Computed values

Ag2AuIrLu4 (No. 166), [0001] axis strained uniaxially by -1.2%
functional: GGA-PBEsol
cell parameter a: 4.877 Å
length of lattice vector c: 23.47 Å
density: 13.44 g/cm³
average nearest-neighbor distance: 2.888 Å
distance from silver to the closest atom in its first coordination shell: 2.901 Å
maximum distance from Ag to its first-shell neighbors: 3.456 Å

gamma′-tetracobalt nitride, FM
functional: GGA-PBE
magnetic moment: 1.24 μB per atom

SnGe2SiO8 (No. 35), biaxial ε∥ = +2%, (001) plane
functional: GGA-PBE
electron band mass: 0.23 m0

MoSiC2 (No. 115), biaxial ε∥ = +1%, (001) plane
functional: DFT-LDA
DOS within ~0.2 eV of EF: 0.655 states/eV per atom
average electron speed at the Fermi level: 3.991 10⁵ m/s
E(ε) − E(0): 1.968 meV/atom
mean in-plane stress (negative in compression): 2.669 GPa

ordered MoS0.5Se1.5, freestanding sheet, under an in-plane biaxial strain of -1.6%
functional: DFT-LDA
remark: doubtful
electron band mass: 0.79 m0

MnP-type tungsten phosphide (No. 62), at 3 gigapascals
functional: PET-MAD-S 1.6 (machine-learned potential)
cell volume per atom: 14.3 Å³/atom
measured: WP (Pnma) at ambient pressure: volume = 14.39 Å³/atom (diffraction)

ZnMnAsCl (No. 8)
functional: PBE+D3(BJ)
cell parameter a: 7.097 Å
cell length b: 4.148 Å
length of lattice vector c: 6.350 Å
density: 4.099 g/cm³
average nearest-neighbor distance: 2.424 Å
conventional unit cell angle β: 90.38 deg

litharge-type tin monoxide, biaxial ε∥ = -2%, (001) plane
functional: DFT-LDA
lowest q = 0 optical phonon frequency ν_opt (minus sign if imaginary): 118.9 1/cm

Nb2ScNaO6 (No. 123)
functional: GGA-PBE
E_form: -2.46 eV/atom

LiInO (No. 123)
functional: WC
remark: doubtful
DOS within ~0.2 eV of EF: 0.156 states/eV per atom

MnCaF4 (No. 140), biaxial ε∥ = -2.4%, (001) plane
functional: GGA-PBE
cell parameter a: 5.328 Å
length of lattice vector c: 10.94 Å
density: 3.658 g/cm³
average nearest-neighbor distance: 2.136 Å
distance from manganese to the closest atom in its first coordination shell: 2.093 Å
maximum distance from Mn to its first-shell neighbors: 2.093 Å

ordered Sn0.375Si0.625 (No. 160), +2.4% (0001) biaxial strain, out-of-plane dimension fixed
functional: DFT-LDA
average nearest-neighbor distance: 2.461 Å
distance from silicon to the closest atom in its first coordination shell: 2.345 Å
maximum distance from Si to its first-shell neighbors: 2.606 Å

MgAlCH (No. 123), [110] axis strained uniaxially by -0.75%
functional: RPBE
cell volume per atom: 10.3 Å³/atom

Ni2BO3F (No. 62)
functional: PBE+U
cell volume per atom: 9.9 Å³/atom

VWTa4C6 (No. 156)
functional: GGA-PBE
density: 13.24 g/cm³
average nearest-neighbor distance: 2.196 Å
cell parameter a: 3.132 Å
length of lattice vector c: 15.21 Å
average V-site bond length (6 nearest neighbors): 2.155 Å

CuCdMgO3 (No. 63)
functional: GGA-PBEsol
remark: doubtful
DOS within ~0.4 eV of EF: 0.325 states/eV per atom

α-quartz SiO2 (P3221)
functional: revPBE
calculated minimum direct band gap: 6.452 eV
measured: SiO2 (P42/mnm): optical gap = 8.75 eV (single crystal, 290 K, optical absorption threshold)

ordered Sn0.5Ge0.5 (No. 12), biaxial ε∥ = +2.25%, (001) plane
functional: r2SCAN meta-GGA
DOS at the Fermi level: 0.477 states/eV per atom

Ba2ZnTeO6 (Fm-3m), +2% biaxial strain in the (001) plane
functional: GGA-PBEsol
remark: doubtful
harmonic average of the effective mass of holes over crystal directions: 1.122 m0

Ga6InAlAs8 (No. 121), [100] axis strained uniaxially by -1%
functional: PET-OMat-S (machine-learned potential)
cell volume per atom: 24.4 Å³/atom

Pb2NaCsCl6 (No. 123)
functional: GGA-PBE
remark: doubtful; without LO-TO splitting
highest optical phonon frequency at Γ: 317 1/cm

K2FeNiF6 (Pbam)
functional: PBE+U
E_form: -2.74 eV/atom

RuOS (No. 31), biaxial ε∥ = -1.6%, (001) plane
functional: GGA-PBEsol
E(ε) − E(0): 8.098 meV/atom
mean in-plane stress (negative in compression): -6.711 GPa

Sc2ZnSe2Te2 (No. 5)
functional: GGA-PBE
cell volume per atom: 32.1 Å³/atom